Simulation summary

hexagonal Laves phase CaMg₂, neutral Mg vacancy (6-fold site), 36-atom supercell
functional: r2SCAN
remark: doubtful: the result may have an error that comes from the set-up or the analysis
avg. 1NN radial relaxation around the defect (+ outward, − inward): -0.042 Å

Mg₃MnZn₂O₆ (P3m1), neutral Mg vacancy (site 1 of 3), 36-atom supercell
functional: PBEsol
remark: not the ground state
avg. 1NN radial relaxation around the defect (+ outward, − inward): 0.154 Å
maximum displacement of a host atom from its unrelaxed position: 0.768 Å

MoSi₃C₄(112̄0) (P3m1), 7.7 Å slab
functional: revPBE
vacuum work function: 4.47 eV

TaWSi4 (C2/m), neutral W vacancy, 36-atom cell
functional: r2SCAN+SOC
density of electronic states g(E) within roughly 0.4 eV on either side of the Fermi level: 0.279 states/eV per atom

C40 CrSi₂(0001), 8.4 Å slab
functional: PBEsol
remark: doubtful
surface energy: 2.18 J/m^2

SnSi2Ge3 (I-4m2), (100) surface, 8.1 Å film, hydrogen-capped
functional: GLLB-SC
calculated energy gap: 1.40 eV

GaAlN₂(112̄0) (P3m1), 7.9 Å slab
functional: HSE06@PBE
E_vac − E_VBM: 6.56 eV

Nb4CrN5 (I4/mmm), (110) surface, 8.6 Å film
functional: vdW-DF-cx
remark: not the ground state
vacuum work function: 3.16 eV

In₆SbAs₅ (P31m)
functional: PBEsol
calculated energy gap: 0.00 eV

YSc₂InN₄ (Pmmm), S-for-N substitution (next to 2 In, 2 Sc and 2 Y), site fraction 1/16
functional: SevenNet-0 (machine-learned potential)
substitution energy E_sub: 1.13 eV

MgCdHgZnTe₄ (I4̄)
functional: PET-OMat-S (machine-learned potential)
elastic tensor component C44: 20.70 GPa
highest Γ-point phonon frequency of the simulation cell: 241.4 cm^-1
mixing energy relative to MgCd₂ZnTe₄ and MgHg₂ZnTe₄ in the I4̄ structure: 0.361 meV/atom

LiRuIn2 (Fm-3m), (110) surface, 9.1 Å film
functional: PBEsol
surface energy: 1.07 J/m^2

InGa2Al5N8 (P-42m), neutral Ga-on-Al antisite (site 2 of 2), 32-atom cell, from the pure elements
functional: PET-MAD-S 1.6 (machine-learned potential)
defect formation enthalpy ΔHf: 1.93 eV

L12 Ni₃Pt
functional: LAK
net spin moment: 0.76 Bohr magnetons per atom
experimental value: saturation moment per atom 0.415 μB (Cu3Au type, 0 K, ordered state)

Mo₃ReS₈ (Pm)
functional: PBE+D3(BJ)
ΔEf: -0.85 eV/atom

YScN₂(110) (P4/mmm), 4.7 Å slab
functional: PBE
E_vac − E_CBM: 2.43 eV

ZnTiAs₂S₈ (C2)
functional: LDA
remark: doubtful: it includes the strain energy of another functional's geometry
ΔEf: -0.46 eV/atom

Co₃Ag₃Cu₃In₂Pd (P3m1)
functional: PBEsol
ΔEf: 0.19 eV/atom

α-Tl, In at a substitutional site, site fraction 1/36
functional: PBEsol
density of electronic states g(E) within roughly 0.4 eV on either side of the Fermi level: 0.433 states/eV per atom

Fe₂SeTe(112̄0) (P6̄m2), 7.8 Å slab
functional: PBE
vacuum work function: 4.14 eV

SiO₂(110) (I4̄), 6.3 Å slab
functional: PBE
⟨dNN⟩: 1.589 Å
z_max − z_min of the slab's atomic positions: 5.825 Å
shortest nearest-neighbor distance: 1.526 Å

GaAlAsSb(112̄0) (R3m), 6.3 Å slab
functional: PBEsol
surface energy: 0.63 J/m^2

SrCu₂O₃(100) (Pmmn), 6.0 Å slab
functional: PBE
E_vac − E_CBM: 3.81 eV

AuCu3-type ScIn3 (Pm-3m), neutral Sc vacancy, 32-atom cell, In-rich
functional: r2SCAN
remark: doubtful: it includes the strain energy of another functional's geometry
defect formation enthalpy ΔHf: 0.02 eV

S (P3₂21), I at a substitutional site, site fraction 1/27
functional: r2SCAN
total spin moment per cell: 1 μB
largest atomic spin magnetic moment: 0.202 μB

InGaAs₂ (P3m1), neutral Ga on the In site, 36-atom supercell
functional: HSE06
calculated widest DOS gap near the Fermi level EF: 0.556 eV
calculated energy of the lowest unoccupied state relative to the highest occupied state: 0.556 eV
experimental value: Ga0.5In0.5As (alloy): band gap 0.8 eV (polycrystal, 100 K, direct, n = 5e16 to 2.5e18 cm-3, photoconductivity)

NiSi₂ (Fm3̄m), Mn-for-Ni substitution, site fraction 1/8
functional: PBE
cell parameter a: 5.426 Å
mean distance between the dopant and its 8 nearest neighbours: 2.308 Å
lattice volume change on a per-atom basis: -0.992 %

cubic Mg₂Sn(111), 15.7 Å slab
functional: r2SCAN+rVV10
calculated energy gap: 0.43 eV
experimental value: bulk Mg2Sn (Fm-3m): band gap 0.35 eV (an indirect gap, extrapolated to 0 K)

BaZrTe6 (Amm2), neutral Te interstitial, 32-atom cell, from the pure elements
functional: LDA
remark: doubtful: it includes the strain energy of another functional's geometry
defect formation enthalpy ΔHf: 1.11 eV

CdSnMoO₆ (P312)
functional: PBE
remark: without LO-TO splitting
highest Γ-point phonon frequency: 708 cm^-1

TaSi4C5 (P3m1), B substituting for C (site 5 of 5), 1 in 20
functional: PBEsol
cell parameter a: 3.154 Å
lattice parameter c: 13.03 Å
mean distance between the dopant and its 4 nearest neighbours: 1.941 Å
lattice volume change on a per-atom basis: 1.011 %

VFe, (110)-oriented film, thickness: approx. 10 Å
functional: PBE
remark: doubtful
vacuum work function: 4.47 eV